Simulation summary

When a two-dimensional crystal of 3R-WS₂ in R3m (2-layer) is calculated with HSE06 (remark: doubtful), the CBM depth below vacuum is 3.65 eV. When a neutral Cd vacancy (V_{Cd}) in CdAlInTe₄ in I-4 (vs. pure elements, 35 atoms/cell) is calculated with PBE (remark: doubtful), the formation energy E_f is 2.38 eV. We ran SevenNet-l3i5 (machine-learned potential) on LuYIr6BC3 in P-6m2 (remark: doubtful: the cell and its end members may not have kept one structure) and found that its energy relative to the composition-weighted average of LuYIr₆B₄ and LuYIr₆C₄ in their P6/mmm forms is 13.67 meV/atom. When a neutral Zn vacancy (V_{Zn}) (site 3 of 3) in CdZn₃O₄ in P3m1 (vs. pure elements, 32 atoms/cell) is calculated with SevenNet-0+D3(BJ) (machine-learned potential), the formation energy E_f is 5.25 eV. When Zr₃Te₂S in R32 is calculated with RPBE, the volume is 22.6 Å³/atom. When ReFe₃ in P6₃/mmc is calculated with LDA, the density of states N(E) averaged over approximately E_F ± 0.4 eV is 1.001 states/eV per atom. When Bi substituting for Zr in Hf2ZrSe6 in P-3m1 (1 in 4) is calculated with PBE, the computed maximum bandgap in the neighbourhood of the Fermi energy is 0.301 eV and the computed gap between the highest occupied and lowest unoccupied levels is 0.000 eV. When the (100) surface of BaAl2Te4 in I422 (12.7 Å film) is calculated with rev-vdW-DF2, the computed direct band gap is 1.766 eV. When Ga₄AlSb₅ (100) in Imm2 (slab thickness = 6.6 Å) is calculated with PBE (remark: doubtful: the gap is so narrow that the bands may be crossed or inverted), the computed direct band gap is 0.311 eV. Experiment gives Al0.2Ga0.8Sb (alloy, F-43m) a band gap of 0.94 eV (300 K, cast ingot, p-type 8.6e17 to 2.8e18 cm-3, optical). We ran PBEsol on Cu3Au-type PdCu₃ and found that its formation enthalpy is -0.10 eV/atom. When VAuZn₂ (110) in P4/mmm (slab thickness = 3.9 Å) is calculated with PBE, the WF is 4.42 eV. When Cu-site Mn (Mn_{Cu}) in CoNiCu in P3m1 (dopant: Mn, 25%) is calculated with revPBE, the density of states N(E) averaged over approximately E_F ± 0.4 eV is 1.039 states/eV per atom, the spin polarization near E_F is -54.84 %, the net magnetic moment of the simulation cell (spin only) is 12.15 μB and the largest single-site spin moment (m_max) is 3.132 μB. When ThOs₂Si₂ in I4/mmm is calculated with r2SCAN, the volume is 17.4 Å³/atom. We ran LDA on TiSnSe₄ in P2/m (remark: without LO-TO splitting) and found that its maximum zone-center phonon frequency (no LO-TO splitting) is 271 cm-1. When Cu-site Li (Li_{Cu}) (site 5 of 6) in Cu₁₅Al₄ in P4/mmm (dopant: Li, 3.33%) is calculated with r2SCAN, the unit-cell parameter a is 3.637 Å, the unit-cell edge length c is 17.72 Å, the average distance from the impurity site to the 12 nearest atoms is 2.593 Å and the ΔV_atom/V_atom is 0.273 %. When O substituting for F in AgAuF4 in I4/mcm (6.25% O) is calculated with PBE, the computed maximum bandgap in the neighbourhood of the Fermi energy is 0.270 eV and the computed gap between the highest occupied and lowest unoccupied levels is 0.270 eV. When Ca₂ZnN₂ (100) in I4/mmm (slab thickness = 8.9 Å) is calculated with LDA, the WF is 3.51 eV. We ran LDA on neutral interstitial H (Hᵢ) in Ga₂CS in R3m (28-atom supercell) and found that its computed maximum bandgap in the neighbourhood of the Fermi energy is 0.914 eV and its computed gap between the highest occupied and lowest unoccupied levels is 0.000 eV. When β-FeB in Pnma is calculated with PBE, the net magnetic moment μ is 0.58 μB per atom. Measurements on it find a saturation moment per atom of 0.55 μB (beta-FeB type, 4 K, magnetometry). When a neutral Se vacancy (V_{Se}) in Na₂SeO₃ in P321 (vs. pure elements, 36 atoms/cell) is calculated with MACE-MPA-0 (machine-learned potential), the formation energy E_f is 7.20 eV. We ran AM05 on MnNiTe₂ (11-20) in R-3m (slab thickness = 3.8 Å) (remark: doubtful: it includes the strain energy of another functional's geometry) and found that its surface energy per unit area is 0.56 J/m^2. When CaZnSnSe₄ in Aem2 is calculated with PET-MAD-S 1.6 (machine-learned potential), the formation enthalpy is -0.99 eV/atom. We ran PW91 on KLi4NbO5 in P-1 (remark: doubtful: it includes the strain energy of another functional's geometry) and found that its formation enthalpy is -2.27 eV/atom. We ran PET-OMat-S (machine-learned potential) on MgZn3S3Se in Pm and found that its formation enthalpy is -0.93 eV/atom. We ran PBEsol on a neutral O vacancy (V_{O}) (site 4 of 6) in HfZr₃O₈ in Amm2 (vs. pure elements, 24 atoms/cell) and found that its formation energy E_f is 6.04 eV. When N-site O (O_{N}) (site 1 of 2) in beta-Si₃N₄ (on 1 of 24 sublattice sites) is calculated with r2SCAN, the computed maximum bandgap in the neighbourhood of the Fermi energy is 4.687 eV and the computed gap between the highest occupied and lowest unoccupied levels is 0.000 eV. In experiments on undoped Si3N4 (amorphous), the band gap is 5.0 eV (approximate value). When CaSb₂ in Cmcm is calculated with r²SCAN+D4, the density of states N(E) averaged over approximately E_F ± 0.4 eV is 0.292 states/eV per atom. We ran PBE on NaCd₂Ga in F-43m and found that its bulk modulus K is 32 GPa. When Cu-site Pb (Pb_{Cu}) in CuBiOTe in P4/nmm (on 1 of 8 sublattice sites) is calculated with r2SCAN (remark: doubtful: it includes the strain energy of another functional's geometry), the substitution energy is 0.89 eV. When Ni₃Ru₅Ge₂Si₂ in Pm is calculated with PBE (remark: doubtful: it includes the strain energy of another functional's geometry), the energy relative to the composition-weighted average of Ni₄GeSi and Ru₄GeSi in their Pmn21 forms is 27.68 meV/atom. When Si-site Ga (Ga_{Si}) in MnP-type NiSi in Pnma (25% Ga doping, -0.5% biaxial strain in the (001) plane) is calculated with PBEsol, the density of states N(E) averaged over approximately E_F ± 0.4 eV is 0.265 states/eV per atom. We ran optB88-vdW on bcc Cr (110) (slab thickness = 4.0 Å) (remark: doubtful) and found that its WF is 4.86 eV. Measurements on Cr (Im-3m) find a work function of 4.5 eV (in vacuum).